compound; symmetry; system; functional; remark; result; lab value
ordered AlAs0.75Sb0.25; Amm2; neutral As vacancy (V_As) (site 1 of 2), 32-site supercell; PBE; -; "average nearest-neighbor outward relaxation at the defect site -0.133 Å; maximum host-atom displacement 0.913 Å"; -
InSbTe3; P-1; neutral Sb antisite on the In site (Sb_In), relative to the pure elements, supercell of 30 atoms; PET-MAD-S 1.6 (machine-learned potential); -; formation energy E_f 0.8 eV; -
silicon carbide; P2_1; -; PBEsol; -; "density ρ 3.140 g/cm3; mean nearest-neighbor separation 1.735 Å; average distance d_avg from C to the 4 nearest atoms 1.761 Å"; SiC (phase not stated): density 3.217 g/cm³ (298 K)
Sc3RuC4; Immm; (100) surface, 4.9 Å film; PBEsol; -; "mean nearest-neighbor separation 1.833 Å; geometric slab thickness excluding atomic radii 3.193 Å; minimum interatomic distance 1.352 Å"; -
rock-salt strontium sulphide; -; -; PBE+D3(BJ); doubtful: it includes the strain energy of another functional's geometry; ΔHf -2.4 eV per atom; formation enthalpy -472.4 kJ/mol (298 K)
ordered Hf0.5Ti0.5Ge0.5Si1.5; -; (100)-cut slab, around 9 Å in thickness, indices relative to the ordered structure's axes, outermost Ge exchanged for Sn; PBE; -; average DOS within approximately ±0.2 eV of the Fermi level 0.541 states/eV per atom; -
ordered Al0.75Ga0.25P; P-43m; -; PBEsol; -; "Voigt–Reuss–Hill shear modulus 47.44 GPa; E_VRH 120.3 GPa; maximum phonon frequency at Γ (simulation cell) 433.7 cm-1; E_mix (ref. GaP and AlP, both F-43m) 3.120 meV/atom; Poisson's ratio (Hill) 0.268; Vickers hardness HV from an empirical formula 7.164 GPa"; -
Al2SbAs; P-4m2; -; RPBE; -; E_mix (ref. AlSb and AlAs, both F-43m) 34.04 meV/atom; -
titanium vanadium nitride Ti5VN6; C2/m; -; r²SCAN; -; "lattice parameter a 13.01 Å; cell parameter along the b axis 2.984 Å; unit cell dimension c 5.960 Å; density ρ 5.519 g/cm3; mean nearest-neighbor separation 2.087 Å; interaxial angle β in the conventional cell 103.2 deg"; -
3R-gallium(II) selenide; -; 2D sheet, number of layers: 1; PET-OMat-S+D3(BJ) (machine-learned potential); -; ΔHf -0.5 eV per atom; -
Ga4Al2SbAs5; Cm; -; r²SCAN; doubtful: it includes the strain energy of another functional's geometry; E_mix (ref. Ga2AlSb3 and Ga2AlAs3, both Cm) 17.56 meV/atom; -
ordered TaW0.5Mo0.5N2; Cm; -; PBEsol; -; "lattice parameter a 13.24 Å; cell parameter along the b axis 3.054 Å; unit cell dimension c 5.291 Å; density ρ 11.81 g/cm3; mean nearest-neighbor separation 1.959 Å; interaxial angle β in the conventional cell 113.5 deg"; -
ordered Sn0.25Si0.5Ge0.25; P3m1; -; PBEsol; -; average DOS within approximately ±0.4 eV of the Fermi level 0.065 states/eV per atom; -
titanium aluminum nitride TiAlN2; P3m1; (11-20) face, thickness t = 4.7 Å; LDA; -; electron work function 3.4 eV; -
NaO2; Pnnm; (010) surface, 8.3 Å film; PBEsol; -; electron work function 4.8 eV; -
disilicon dinitride oxide; Cmc2_1; neutral Si interstitial (Si_i), relative to the pure elements, supercell of 40 atoms; MACE-MPA-0 (machine-learned potential); -; formation energy E_f 4.3 eV; -
sodium molybdate; I4_1/amd; N substituting for O (N_O), 1 in every 16 substituted; PBEsol; -; "net spin magnetisation per cell 1 Bohr magnetons; largest single-site spin moment (m_max) 0.496 Bohr magnetons"; -
ordered AlP0.375As0.625; Pm; -; r²SCAN; -; "lattice parameter a 6.856 Å; cell parameter along the b axis 3.959 Å; unit cell dimension c 13.13 Å"; -
(111) lanthanum hexaboride surface; Pm-3m; thickness t = 7.2 Å; PBE; -; electron work function 4.5 eV; work function 2.8 eV (single crystal, (111) face, 300 K, field-emission retarding potential)
ordered Sn0.1Si0.4Ge0.5; Cm; neutral Sn antisite on the Ge site (Sn_Ge) (site 4 of 5), relative to the pure elements, supercell of 30 atoms; PBEsol; doubtful: it includes the strain energy of another functional's geometry; formation energy E_f 0.5 eV; -
LaAlGe; I41md; -; r²SCAN; -; average DOS within approximately ±0.4 eV of the Fermi level 0.268 states/eV per atom; -
HfNBr; Pmmn; sheet, 1 layer; PBE+D3(BJ); -; cleaving energy 0.3 J/m2; -
Co2PtPd intermetallic; Pmmm; -; PBEsol; -; magnetization M 1.1 μ_B/atom; -
SrPd2BiP; Fmm2; -; SCAN; -; average DOS within approximately ±0.4 eV of the Fermi level 0.449 states/eV per atom; -
strontiofluorite (strontium fluoride); -; -; PBEsol; -; volume 16 Å³ per atom; volume 16.26 Å³/atom (diffraction)
(100) Si3CGe2 surface; I-4m2; film thickness: 7.3 Å, termination: H; PBE; -; CBM depth below vacuum 3.6 eV; -
(110) B2 CuZn surface; -; thickness t = 10.5 Å; PBE; -; electron work function 4.6 eV; -
ordered CoAgSi0.5Ge1.5; Pm; -; r2SCAN+rVV10; doubtful: it includes the strain energy of another functional's geometry; E_mix (ref. CoAgSi2 and CoAgGe2, both Pmc21) -3.226 meV/atom; -
Mg10CdPb intermetallic; P-62m; -; MACE-MPA-0 (machine-learned potential); without LO-TO splitting; highest optical phonon frequency at Γ 223 cm-1; -
Cr2Tl intermetallic; I4/mmm; -; SevenNet-l3i5 (machine-learned potential); -; ΔHf 0.5 eV per atom; -
elemental silver; -; (111)-cut slab, ~12 Å thick; PBEsol; -; electron work function 4.7 eV; -
Ge2SiN4; I-42d; In substituting for Ge, 1 in 8; r²SCAN; -; "lattice parameter a 6.821 Å; unit cell dimension c 6.645 Å; average nearest-neighbor distance at the 4-coordinate dopant site 2.083 Å; volumetric strain based on volume per atom 3.368 %"; -